We ran HSE06@PBE on Al2Ga2SbAs3 (Fmm2) (applied [001]–[010] shear of +1.8%) and found that its theoretical bandgap energy is 1.2 eV.
When ordered In0.5Ga0.5N (R3m) is calculated with GGA-PBE (remark: doubtful: the gap is so narrow that the bands may be crossed or inverted), the theoretical bandgap energy is 0.1 eV. As measured, In0.5Ga0.5N (alloy, wurtzite, P63mc) has a band gap of 1.75 eV (film, 295 K, optical absorption).
We ran HSE on ordered Cd0.5Zn0.5O (P3m1) (+1% biaxial strain parallel to (0001)) and found that its theoretical bandgap energy is 1.5 eV.
We ran r²SCAN on Ni2AsBr (P-4m2) (under uniaxial strain of +3.6% in the [100] direction) and found that its theoretical bandgap energy is 0.0 eV.
We ran GGA-PBEsol on AlGaIn2Sc4N8 (Cm) (under uniaxial strain of +4.5% in the [010] direction) and found that its theoretical bandgap energy is 0.9 eV.
When Zn2PCl (P3m1) is calculated with HSE, the theoretical bandgap energy is 0.4 eV.
We ran WC on a sheet of GaAsP2 and found that its theoretical bandgap energy is 0.2 eV.
When PtGeO2 (P4mm) is calculated with PBE0@PBE, the theoretical bandgap energy is 2.5 eV.
When MgZnW2O8 (P2) is calculated with revTPSS, the theoretical bandgap energy is 3.2 eV.
When ZrAl2BaO6 (R32) is calculated with HSE06@PBE, the theoretical bandgap energy is 5.0 eV.
We ran GW (G₀W₀@PBE) on fluoroperovskite cesium calcium fluoride (applied [110]–[001] shear of +2.25%) and found that its theoretical bandgap energy is 10.5 eV.
We ran GGA-PBE on MnNaK2F6 (I4/mmm) (-1.2% biaxial strain parallel to (001)) and found that its theoretical bandgap energy is 0.7 eV.
We ran GGA-PBE on ordered SnS0.8Se0.2 (Immm) (+1% biaxial strain parallel to (001)) and found that its theoretical bandgap energy is 0.0 eV. In the lab, SnS0.8Se0.2 (alloy, orthorhombic, Pnma) shows a smallest direct gap of 1.2 eV (film, UV-Vis transmission).
When beta-silicon nitride (P63/m) (pressure: 10 GPa) is calculated with HSE06@PBE, the theoretical bandgap energy is 5.9 eV. When Si3N4 (amorphous) at ambient pressure is measured, the band gap is 5.0 eV (stoichiometric).
We ran HSEsol on silver copper sulfide (Cmcm) and found that its theoretical bandgap energy is 1.1 eV. As measured, AgCuS (room-temperature orthorhombic (beta), Cmc21) has a band gap of 0.9 eV (optical diffuse reflectance).
We ran GLLB-SC on ordered Mg0.75Zn0.25O (Cmmm) and found that its theoretical bandgap energy is 5.8 eV.
We ran GGA-PBE on Ti6CN5 (C2/m) and found that its theoretical bandgap energy is 0.0 eV.
When Hf2PbBaO6 (Amm2) is calculated with HSE, the theoretical bandgap energy is 5.1 eV.
We ran HSE on ordered InAs0.5P0.5 (P-4m2) (under uniaxial strain of +2% in the [001] direction) and found that its theoretical bandgap energy is 0.6 eV.
When Al8Te3Se3S2 (P3m1) is calculated with HSE06@PBE, the theoretical bandgap energy is 1.3 eV.
When MgSiSb2 (P4/mmm) is calculated with GGA-PBE, the theoretical bandgap energy is 0.0 eV.
We ran WC on Al4CuCo (P4/mmm) and found that its theoretical bandgap energy is 0.0 eV.
When NbTaO5 (Pm) (pressure: 6 GPa) is calculated with HSE06@PBE, the theoretical bandgap energy is 3.9 eV.
We ran RPBE on ilmenite-type calcium stannate and found that its theoretical bandgap energy is 3.3 eV. As measured, CaSnO3 (R-3) has a band gap of 4.4 eV (powder, optical absorption).